DFT results

| compound | space group | system | experiment | method | volume per atom [Å³ per atom] |
|---|---|---|---|---|---|
| trigonal AgAlS2 (silver aluminium sulfide) | No. 156 | - | volume 18.14 Å³/atom (diffraction) | PET-OMAD-S (machine-learned potential) | 18 |
| monoclinic Hg4ZnSTe4 | No. 8 | - | - | MACE-MPA-0 (machine-learned potential) | 33 |
| tetragonal Zn2GeO4 (zinc germanate) | No. 121 | - | Zn2GeO4 (R-3): volume 13.41 Å³/atom (diffraction) | DFT (r2SCAN) | 13 |
| tetragonal Ca2PtInN | No. 123 | - | - | DFT-LDA | 19 |
| KNbO3 | P4mm | - | volume 12.98 Å³/atom (diffraction) | MACE-MPA-0 (machine-learned potential) | 14 |
| tetragonal Y2ZrP3 | No. 139 | biaxially strained by -1% in the (001) plane | - | hybrid DFT (HSE06) | 21 |
| hexagonal RbBrF2 | No. 194 | biaxially strained by +2% in the (0001) plane | - | SevenNet-0 (machine-learned potential) | 29 |
| Ag | Fm-3m | +0.8% uniaxial strain along [111] | unstrained Ag (Fm-3m): volume 16.87 Å³/atom (diffraction) | CHGNet 0.3.0 (machine-learned potential) | 18 |
| B2NP | Pmn21 | - | - | DFT (r2SCAN) | 9 |
| SrScAs | P4/nmm | - | - | vdW-DF3-opt2 | 28 |
| AgAlTe2 | I-42d | +0.8% biaxial strain in the (110) plane | unstrained AgAlTe2 (I-42d): volume 29.31 Å³/atom (diffraction) | AM05 | 30 |
| triclinic BaAu2SiO3Se | No. 1 | - | - | DFT (r2SCAN) | 20 |
| cubic CdPo (cadmium polonide) | No. 216 | - | volume 37.01 Å³/atom (diffraction) | DFT (r2SCAN) | 38 |
| hexagonal Ti3Ir2NiAl3 | No. 189 | - | - | DFT (PBEsol) | 15 |
| trigonal Ir2Mg3 | No. 164 | - | - | BEEF-vdW | 19 |
| rhombohedral MgIn2 | No. 155 | - | - | N12 | 24 |
| trigonal ZrWN | No. 157 | - | - | r2SCAN+rVV10 | 14 |
| Ca2CuInS4 | I-42m | - | - | PET-MAD-S 1.6 (machine-learned potential) | 26 |
| 1T-HfSe2 | P-3m1 | +0.75% biaxial strain in the (0001) plane | - | PET-OMat-S+D3(BJ) (machine-learned potential) | 25 |
| tetragonal BaAu2BP | No. 107 | - | - | DFT (PBEsol) | 22 |
| CuAl2-type dichromium boride | - | - | volume 9.67 Å³/atom (diffraction) | DFT-LDA | 9 |
| TaAu5 | Amm2 | - | - | PET-OMat-S (machine-learned potential) | 18 |
| cubic Rb2LiTlCl6 | No. 225 | - | - | r2SCAN+D4 | 27 |
| trigonal LaMn2Sb2 | No. 164 | - | - | AM05+U | 25 |